In the lab, bulk YTaN2O (alloy, Pnma) shows a band gap of 2.1 eV (diffuse reflectance). HSE06 gives the (100) surface of YTaN2O (space group Pnma) (5.7 Å film) a theoretical band-gap energy of 3.18 eV. r2SCAN predicts that ordered Sn0.0625Ge0.875Si0.0625 (space group P3m1, no. 156) has a unit-cell edge length a of 4.036 Å and a length of lattice vector c of 26.51 Å. HSE06 gives the Ta_Ti defect (14-fold site) in Ti6Ga2C (space group P-62m, no. 189) (1 in every 18 substituted) a substitution energy of 0.22 eV. BLYP gives the (110) surface of TaCo5Al4 (space group P4/mmm) (7.9 Å film) an electron work function of 3.98 eV. rVV10 predicts that the N_S defect (site 6 of 8) in Mo2VReS8 (space group Cm, no. 8) (1 in every 16 substituted) has a substitution energy of 0.90 eV. r2SCAN+D3(BJ) gives the Zr_Ta defect (next to 8 Ta) in Ta8Pt (space group Fmmm, no. 69) (1 in every 32 substituted) a D(E) averaged from about 0.4 eV below to about 0.4 eV above EF of 0.868 states/eV per atom. SOGGA gives CoNiPt2Se8 (space group P1, no. 1) (remark: doubtful: it includes the strain energy of another functional's geometry) an E_form of -0.36 eV atom⁻¹. Experimentally, undoped ZnTe (sphalerite, F-43m) has a band gap of 2.25 eV (at Γ). HSE06 gives the Si_Zn defect in ZnTe (space group P6422, no. 181) (3.7% Si doping) a theoretical largest energy gap near the Fermi level of 0.756 eV and a theoretical HOMO-LUMO energy gap ΔEHL of 0.756 eV. r2SCAN predicts that PdAl2 (space group Pnma, no. 62) has a D(E) averaged from about 0.4 eV below to about 0.4 eV above EF of 0.214 states/eV per atom. TM gives the Na_Mg defect in Mg6MnO8 (space group Fm-3m, no. 225) (4.17% Na doping) a theoretical largest energy gap near the Fermi level of 2.031 eV and a theoretical HOMO-LUMO energy gap ΔEHL of 0.000 eV. PBEsol gives a (110) slab of ordered Sr1.5Ca0.5Zn (roughly 8 Å in thickness, outermost Ca sites occupied by Ba) a D(E) averaged from about 0.2 eV below to about 0.2 eV above EF of 1.026 states/eV per atom. r2SCAN gives Co4PdNi (space group P-6m2, no. 187) a transverse acoustic velocity vT in polycrystalline form of 3.214 km/s and a θD from elastic constants of 473.1 K.